pyrochlore Ru2Ca2O7 | r2SCAN+U | density 4.93 g/cm³ | energy above competing phases 15 meV/atom
CoFe2 (I4/mmm), (101) surface plane | r²SCAN | work function 3.99 eV
H2Si4C4O (R-3m) | r²SCAN | volume 10.1 Å³/atom
Ga2PtSc (Cmcm), (010) surface plane | r²SCAN | work function 3.79 eV
Y2BaTe4 (Pnma) | r2SCAN+rVV10 | net magnetic moment 0.00 μB/atom
Cu5IrCa6As6 (P-62m) | HSE | net magnetic moment 0.00 μB/atom
TaGaBa2O6 (Fm-3m), (100) surface plane | r²SCAN | surface energy 1.24 J/m2
Ca3Sr3Li8Si4N12 (P2) | r²SCAN | density 3.43 g/cm³ | energy above competing phases -1 meV/atom | cohesive energy 4.46 eV/atom
CaLaTl2 (Fm-3m) | r²SCAN | volume 30.2 Å³/atom
Zr4Hf2C4O3 (P21/m), (001) surface plane, slab: large | r²SCAN | adsorption energy of H by r2SCAN 0.42 eV
α-lithium gallium oxide (R-3m), neutral point defect V_O, O-rich | r²SCAN | formation energy 5.61 eV
Ac2BaTe4 (I-42d) | r2SCAN+rVV10 | volume 36.6 Å³/atom
NiGe2F6 (Pa-3) | r2SCANh | theoretical band gap 4.89 eV
Pt3InGa5 (Imm2) | r²SCAN | shear modulus 25 GPa | Young's modulus 70 GPa
Nb5Bi3Na8O24 (R3) | r²SCAN | net magnetic moment 0.00 μB/atom
Cs2BeAlTiO8As (P21) | r²SCAN | net magnetic moment 0.00 μB/atom
CsNaSnSi5As6 (P21/m) | r²SCAN | formation energy -0.28 eV/atom
Bi2Mg5Te2 (P42/nmc), (001) surface plane | r2SCAN+rVV10 (remark: perhaps lowered by a distortion) | surface energy 0.84 J/m2
Au3Cu6Si (C2/m), (001) surface plane | r²SCAN | surface energy 1.12 J/m2
Bi18Zr27NaN18 (P3m1) | r²SCAN | formation energy -1.17 eV/atom
calcium pyroarsenate (Ca2As2O7) (P41212), (101) surface plane | r²SCAN | surface energy 0.73 J/m2
Co4ZrMg (F-43m) | r²SCAN | largest atomic moment 1.64 μB | magnetisation 0.76 T | size of the spin polarisation at Fermi level 56 % | lead of parallel spins over the best other order 53 meV per magnetic atom
Ir2La2O7 (Imma) | r²SCAN | largest atomic moment 0.34 μB | magnetisation 0.00 T | size of the spin polarisation at Fermi level 0.00 % | lead of parallel spins over the best other order -6 meV per magnetic atom
HfMnN2 (Pna21) | HSE | theoretical least direct gap 3.30 eV | theoretical band gap with spin-orbit coupling 2.52 eV | density 7.75 g/cm³ | energy above competing phases 52 meV/atom
BeGaAlSiN4 (Pc) | r²SCAN | volume 9.6 Å³/atom
PtHg (P4/mmm) | r²SCAN | shear modulus 36 GPa | Young's modulus 102 GPa
VCdO3 (P21/c) | r2SCAN+U | largest atomic moment 0.85 μB | magnetisation 0.22 T | lead of parallel spins over the best other order 18.3 meV per magnetic atom; vs measured: VCdO3 (Pnma): net moment = 0.2 μB/atom (roughly, at 2 K, by SQUID magnetometry, on a polycrystal)
Hf3Be5Tl (R-3m) | r2SCAN+rVV10 | density 9.64 g/cm³ | energy above competing phases 92 meV/atom | cohesive energy 4.78 eV/atom | states at Fermi level 0.46 per eV per atom
CoPrB4 (I4/mmm) | r²SCAN (remark: 4f moments left out; the magnetic order is undecided) | largest atomic moment 0.54 μB | magnetisation 0.09 T | size of the spin polarisation at Fermi level 23 % | lead of parallel spins over the best other order 0.0 meV per magnetic atom
Ga3CuP2Se2 (P-4m2) | r²SCAN | net magnetic moment 0.00 μB/atom
MgSrSi2O6 (C2/c) | r²SCAN | net magnetic moment 0.00 μB/atom
Li7Be4Mo9Si14N36 (Amm2) | r2SCAN+rVV10 | density 4.61 g/cm³ | energy above competing phases 2 meV/atom | cohesive energy 5.77 eV/atom | states at Fermi level 0.05 per eV per atom